formula & symmetry & case & functional & remark & result & observed \\
\hline
cubic Hf$_2$SiN$_4$ & Fd-3m, No. 227 & +1% biaxial strain in the (111) plane & r2SCAN & - & lattice parameter along the a axis 8.665 angstrom; D$_{calc}$ 9.007 g cm⁻³; average nearest-neighbor distance 1.936 angstrom; shortest Hf–X distance (X in the first shell) 2.187 angstrom; d$_{max}$ from Hf to its first coordination shell 2.190 angstrom; strain along the (111) plane normal -0.596 % & - \\
trigonal Se & P3$_1$21, No. 152 & - & PBE+D3(BJ) & - & isotropic shear modulus μ (Hill approximation) 19.04 GPa; VRH Young's modulus 46.46 GPa; elastic stiffness constant C$_{11}$ 35.86 GPa; elastic stiffness constant C$_{12}$ 9.38 GPa; elastic stiffness constant C$_{13}$ 27.08 GPa & shear modulus 9 GPa, Young's modulus 24 GPa, C11 18.6 GPa (trigonal, single crystal, 298 K), C12 6.6 GPa (single crystal), C13 26.2 GPa (hexagonal, single crystal, 300 K) \\
simple cubic Bi & Pm-3m & - & WC & doubtful & mean Fermi velocity ⟨v$_F$⟩ 17.26 10⁵ m/s & - \\
As$_2$Se$_3$ & - & 2D form, +2.4% biaxial strain in its plane & HSE06@PBE & - & ionisation energy 5.78 eV & - \\
moschelite (HgI) & - & at 1 GPa & GW (G0W0@PBE) & - & theoretical band-gap energy 2.01 eV & HgI (I4/mmm): band gap 2.37 eV (at 300 K, by optical absorption, on a single crystal) \\
trigonal Ba$_2$TiVS$_6$ & P-3m1, No. 164 & +2% biaxial strain in the (0001) plane, other dimensions held & r2SCAN & doubtful & average DOS within approximately ±0.2 eV of the Fermi level 0.232 states/eV per atom; spin polarisation near the Fermi level 46.42 % & - \\
CoAgAl2 & P4/mmm & spins ferromagnetic & PBEsol & - & average DOS within approximately ±0.4 eV of the Fermi level 0.380 states/eV per atom; spin polarisation near the Fermi level 0.48 %; highest spin magnetic moment among all atomic sites 0.503 μB & - \\
tetragonal Ba$_2$ZrRuO$_6$ & P4/mmm, No. 123 & - & PBE & - & V/N 14.3 Å³/atom & - \\
InP & - & -0.75% uniaxial strain along [110] & PET-MAD-S 1.6 (machine-learned potential) & - & strain energy per atom 0.475 meV atom⁻¹; tension-positive uniaxial stress -0.707 GPa & - \\
orthorhombic Ru$_2$Ni$_3$Sn$_2$ & Pnma, No. 62 & - & PBE & - & total magnetic moment per atom 0.00 Bohr magnetons per atom & - \\
trigonal MgCd$_2$CuO$_4$ & P3m1, No. 156 & - & PBE & - & D$_{calc}$ 5.460 g cm⁻³; average nearest-neighbor distance 2.042 angstrom; lattice parameter along the a axis 3.428 angstrom; unit-cell parameter c 11.26 angstrom; mean Cu-site bond distance (CN = 4) 2.019 angstrom & - \\
B1 AgF & - & +1.2% uniaxial strain along [001] & LDA & - & mean Fermi velocity ⟨v$_F$⟩ 2.271 10⁵ m/s; strain energy per atom 0.032 meV atom⁻¹; tension-positive uniaxial stress 0.282 GPa & - \\
trigonal Ga$_5$AlSb$_6$ & P3m1, No. 156 & at 1.5 GPa & r2SCAN & - & V/N 28.2 Å³/atom & - \\
orthorhombic SiGe & Pmm2, No. 25 & - & mBJ & - & theoretical band-gap energy 1.21 eV & Si0.5Ge0.5 (alloy, amorphous): optical gap 1.43 eV (film, hydrogenated a-Si,Ge:H, about 50 at.% Ge, magnetron sputtered, Tauc plot) \\
orthorhombic HfTa$_2$NbC$_4$ & Pmm2, No. 25 & - & LDA & doubtful: it includes the strain energy of another functional's geometry & ΔH$_f$ -0.77 eV/atom & - \\
KLaMg2O4 & P4/mmm & +3% biaxial strain in the (001) plane & PBEsol & - & V/N 15.2 Å³/atom & - \\
TaNb2VC2 & Cm & +1.2% uniaxial strain along [100] & PBE & - & average DOS within approximately ±0.2 eV of the Fermi level 0.391 states/eV per atom; strain energy per atom 0.821 meV atom⁻¹; tension-positive uniaxial stress 1.628 GPa & - \\
GaP & - & on the lattice of GaAs & HSEsol & - & theoretical min. direct gap 1.724 eV & unstrained GaP (F-43m): smallest direct gap 2.74 eV (approximate) \\
monoclinic W$_2$MoGe$_2$Si$_4$ & Cm, No. 8 & -3% uniaxial strain along [010] & rev-vdW-DF2 & - & average DOS within approximately ±0.2 eV of the Fermi level 0.177 states/eV per atom & - \\
alpha-Hf & - & - & PET-MAD-S 1.6 (machine-learned potential) & - & V/N 22.5 Å³/atom & volume 22.35 Å³/atom (diffraction) \\
wolframite-type ScNbO$_4$ & - & - & PBEsol & - & ΔH$_f$ -3.20 eV/atom & - \\
hexagonal AuCu$_3$Sn$_4$ & P-6m2, No. 187 & +1.8% shear strain between [1-100] and [0001] & PBEsol & - & average nearest-neighbor distance 2.596 angstrom; shortest Au–X distance (X in the first shell) 2.647 angstrom; d$_{max}$ from Au to its first coordination shell 2.835 angstrom & - \\
orthorhombic HfZr$_2$VO$_8$ & Pmm2, No. 25 & - & HSE06 & - & highest spin magnetic moment among all atomic sites 0.876 μB & - \\
cubic GaAl$_3$N$_4$ & P-43m, No. 215 & at 12 GPa & HSE06 & - & theoretical band-gap energy 4.70 eV & GaAl3N4 (alloy, P63mc): band gap 5.2 eV (film, doped, 295 K, photoluminescence) \\
rhombohedral TiNiSi$_4$ & R-3m, No. 166 & +1% uniaxial strain along [11-20] & MACE-MPA-0 (machine-learned potential) & - & strain energy per atom 0.572 meV atom⁻¹; tension-positive uniaxial stress 1.252 GPa & - \\
w-BN & - & - & non-SCC DFTB (tight binding) & - & m$_e$* 0.74 mₑ & - \\
orthorhombic Ag$_2$S & Cmcm, No. 63 & -0.8% biaxial strain in the (001) plane & PW91 & doubtful: it relaxed to a cell whose proportions differ from the given one's by over 8% & strain energy per atom 0.818 meV atom⁻¹; average in-plane stress (tensile positive) -0.737 GPa & - \\
YSc2InN4 & Pmmm & +3% biaxial strain in the (100) plane & vdW-DF & - & hole conductivity effective mass (directional harmonic mean) 0.585 mₑ & - \\
Ni & Fm-3m & - & PBEsol & - & average DOS within approximately ±0.2 eV of the Fermi level 1.648 states/eV per atom; mean Fermi velocity ⟨v$_F$⟩ 2.845 10⁵ m/s; spin polarisation near the Fermi level -79.27 %; isotropic shear modulus μ (Hill approximation) 105.9 GPa; elastic stiffness constant C$_{12}$ 184.7 GPa; elastic stiffness constant C$_{44}$ 147.9 GPa & shear modulus 75.8 GPa (293 K), C12 147 GPa (fcc, single crystal), C44 124.7 GPa (single crystal, 293 K, adiabatic) \\
cubic YHF & F-43m, No. 216 & - & PBE & - & lowest ω$_{opt}$(Γ) (< 0 if imaginary) 283.3 cm-1 & - \\
wurtzite InAs & P63mc & - & revPBE & without LO-TO splitting & maximum zone-center phonon frequency (no LO-TO splitting) 198 cm-1 & InAs (P63mc): highest zone-centre phonon 217.2 cm⁻¹ (nanostructure, 78 K, Raman scattering) \\
rhombohedral LiOH & R3m, No. 160 & -4.5% uniaxial strain along [0001] & PBEsol & - & V/N 7.3 Å³/atom & unstrained LiOH (P4/nmm): volume 9.08 Å³/atom (diffraction) \\